DFT results

crystal; symmetry; system; experiment; method; remark; result
NiSn2; Fm-3m; -; -; DFT-PBEsol; -; volume 19.8 Å3/atom
B5P3AsSb; R3m; -; -; hybrid DFT (HSE06); -; volume 13.2 Å3/atom
Ti4S5; I4/m; -; -; MACE-MPA-0 (machine-learned potential); -; ΔE_f -1.34 eV per atom
TiSi4C5; I-4m2; -; -; PET-OMAD-S (machine-learned potential); without LO-TO splitting; highest phonon wavenumber at q = 0 (without LO–TO splitting) 870 cm^-1
CaCu4As2; R-3m; strained +4.5% in shear between [0001] and [1-100]; -; DFT (r2SCAN); -; "electronic density of states near the Fermi level (within about 0.2 eV) 0.184 states/eV per atom; total energy per atom referenced to zero strain 2.237 meV/atom; shear stress τ 1.030 GPa"
MgCuZn2Se4; I-42m; -; -; DFT (r2SCAN); doubtful: the average over energy may be far from the value at the Fermi level itself, and can even change the other way; electronic density of states near the Fermi level (within about 0.2 eV) 0.660 states/eV per atom
ordered Sc0.75In0.25N; I4/mmm; -; -; hybrid DFT (HSE06); -; calculated smallest valence-to-conduction band gap at the same k-point 1.802 eV
Sc6Bi2PS3; C2/m; -; -; hybrid DFT (HSE06); -; electronic density of states near the Fermi level (within about 0.4 eV) 0.337 states/eV per atom
SnGe3Si6; I-4m2; -; -; optB86b-vdW; doubtful: it includes the strain energy of another functional's geometry; ΔE_f 0.07 eV per atom
ordered Hg0.6Mg0.4Se; R3m; -; -; SevenNet-0 (machine-learned potential); -; bulk modulus B 44 GPa
AlRu; P4/mmm; -; AlRu (Pm-3m): resistivity = 14.3 μΩ cm (polycrystal, 300 K, van der Pauw); DFT (r2SCAN); -; "phonon contribution to the basal-plane electrical resistivity at room temperature 6.816 micro-ohm cm; phonon-induced electrical resistivity in the c direction at room temperature 6.815 micro-ohm cm; electron-phonon coupling strength λ 0.383; electron mean free path at room temperature 8.838 nm"
TiZr5N6; P4/mmm; -; -; OFR2; -; calculated band gap 0.00 eV